Computed values

Q: What does BEEF-vdW give for Ge1 Mo2 [I4/mmm]?
A: The V/N is 15.4 Å³/atom.

Task: estimate the HSE06 result for cubic tantalum carbide (-1.5% uniaxial strain along [111]).
Answer: V/N 10.9 Å³/atom
Experimentally, unstrained TaC (Fm-3m) has a volume of 11.04 Å³/atom (diffraction).

Task: estimate the r²SCAN+SOC result for F6 Ga1 Rh1 [R-3] (on the lattice of InRhF6).
Answer: computed lowest direct band-gap energy E_dir 1.791 eV

Task: estimate the optB88-vdW result for Mo2 S4 Te2 W1 [Cm] (+1% uniaxial strain along [010]).
Answer: computed lowest direct band-gap energy E_dir 1.177 eV